Simulation summary

crystal; symmetry; system; functional; remark; result; lab value
CoNi2Si6; #139; -; DFT (PBE); -; volume per atom 13 Å³/atom; -
wurtzite aluminium arsenide; #186; -; r2SCAN+D3(BJ)-ATM; -; compression modulus 78 GPa; AlAs (zincblende, F-43m): bulk modulus = 77 GPa
elemental silicon-II; -; point defect Bi_Si, 1 of 32 replaced; DFT (PBEsol); -; "a-axis length 4.784 angstrom; c-axis length 2.745 angstrom; average distance from the dopant site to its 6 nearest neighbors 2.863 angstrom; volume change per atom 4.457 %"; -
Cd2SSe; #115; point defect Cl_S, +3% biaxial strain in the (001) plane, 1/8 doping; DFT (PBEsol); -; "a-axis length 4.341 angstrom; c-axis length 5.781 angstrom; average distance from the dopant site to its 4 nearest neighbors 2.805 angstrom; volume change per atom 1.629 %"; -
BaSrS3; #109; -; PBEsol+D3(BJ); -; volume per atom 25 Å³/atom; -
WSSe; #156; two-dimensional crystal, 1L nanosheet; PBE+D3(BJ); -; hole effective mass mh* harmonically averaged over directions 0.469 m₀; -
orthorhombic barium dichloride; -; (010) surface plane, d_slab = 7.0 Å; PBEsol+D3; doubtful: it includes the strain energy of another functional's geometry; γ_surf 0.5 J/m²; -
VTaC2; #123; -; DFT-LDA; -; "DOS within ~0.2 eV of EF 0.495 states/eV per atom; Fermi velocity averaged over the Fermi surface 5.271 10⁵ m/s"; -
LiGaSe2; Cm; -; DFT (PBEsol); -; "density 4.212 g/cm³; mean distance to the closest neighbouring atom 2.384 angstrom; average nearest-neighbor distance around Se (CN = 4) 2.473 angstrom"; LiGaSe2 (Pna21): density = 4.24 g/cm³ (single crystal, calculated from X-ray cell)
palladium (Pd); -; -; r2SCAN meta-GGA; -; volume per atom 15 Å³/atom; volume = 14.75 Å³/atom (diffraction)
TiNb2Mo4; #8; point defect Sn_Nb (14-fold site), 1 of 8 replaced; DFT (PBE); -; DOS within ~0.4 eV of EF 0.781 states/eV per atom; -
In3GaSe3S; #156; neutral point defect S_Se (site 1 of 3), 32-atom host supercell; PBE+D3(BJ); -; "average displacement of first-nearest-neighbor atoms away from the defect site -0.029 angstrom; largest host-atom relaxation distance 0.030 angstrom"; -
LiSbS2; #15; (001) surface plane, d_slab = 5.5 Å; DFT (PBEsol); -; valence band maximum below the vacuum level 4.7 eV; -
ReAg2Cl6; R-3; sheet, 2 layers; rev-vdW-DF2; -; valence band maximum below the vacuum level 6.3 eV; -
Hg; P6/mmm; neutral Hg interstitial, 27-atom cell, from the pure elements; DFT (PBE); -; defect formation energy 0.3 eV; -
AlTaO4; C2/c; (010) surface, 15.0 Å film; DFT (PBEsol); -; "mean distance to the closest neighbouring atom 1.850 angstrom; slab thickness d between the centres of the outermost atoms 14.32 angstrom; smallest interatomic separation 1.762 angstrom"; -
InGaAlN3; #156; (11-20) surface plane, d_slab = 6.5 Å; vdW-DF2; -; electron affinity χ 4.5 eV; -
WTiO4; #13; (001) surface plane, d_slab = 9.8 Å; DFT (PBE); -; "mean distance to the closest neighbouring atom 1.906 angstrom; slab thickness d between the centres of the outermost atoms 9.498 angstrom; smallest interatomic separation 1.815 angstrom"; -
RbKCu2O4; #38; -; MACE-MPA-0+D3(BJ) (machine-learned potential); doubtful: it relaxed to a cell whose proportions differ from the given one's by over 8%; volume per atom 18 Å³/atom; -
Hg5Se2Te3; #5; (100) surface plane, d_slab = 5.1 Å; DFT (PBE); doubtful: the cells may differ in a second way, such as a distortion that only some of them made, so their differences needn't come from the stated change; valence band maximum below the vacuum level 5.4 eV; -
Sn2Si6C7Ge; #156; neutral point defect V_Si (site 1 of 6), 48-atom simulation cell, with respect to the elemental phases; DFT (PBE); doubtful: it includes the strain energy of another functional's geometry; defect formation energy 6.4 eV; -
BiSbSTe2; -; As substituting for Te (next to 3 Sb) in a sheet, 12.5% As; DFT (PBE); doubtful: the k-mesh, or the interpolation on it, may be too coarse; work function φ 4.8 eV; -
Ga2AlN3; #44; (010) surface plane, d_slab = 14.3 Å; HSE06@PBE; -; electron affinity χ 3.5 eV; -
InGaNAs; #156; (11-20) surface plane, d_slab = 5.4 Å; RPBE; doubtful: it includes the strain energy of another functional's geometry; γ_surf -0.1 J/m²; -
L12 TiPd3; #221; -; DFT (PBE); doubtful; DOS within ~0.2 eV of EF 0.327 states/eV per atom; -
beta-trisilicon tetranitride; -; (0001) surface plane, d_slab = 7.3 Å; MS2; -; valence band maximum below the vacuum level 5.9 eV; -
SnSiGe2; P3m1; neutral Sn vacancy, 36-atom cell, from the pure elements; DFT-LDA; doubtful: it includes the strain energy of another functional's geometry; defect formation energy 3.4 eV; -
Pb2SSe; R-3m; neutral Pb-on-Se antisite, 28-atom cell, from the pure elements; SCAN; doubtful: it includes the strain energy of another functional's geometry; defect formation energy 3.0 eV; -
Ta2NbW3; Pm; -; DFT (PBEsol); -; DOS within ~0.4 eV of EF 0.683 states/eV per atom; -
Ca3Ag3P2As; #143; neutral point defect V_P (next to 6 Ag and 3 Ca), 27-atom simulation cell, with respect to the elemental phases; DFT (PBEsol); -; defect formation energy 2.2 eV; -
MnFeNi; #156; -; MACE-MPA-0 (machine-learned potential); -; volume per atom 11 Å³/atom; -
β-Sn; I41/amd; (001) surface, 11.1 Å film; DFT (PBEsol); -; work function φ 4.1 eV; Sn (I41/amd): work function = 4.39 eV (mean of literature values)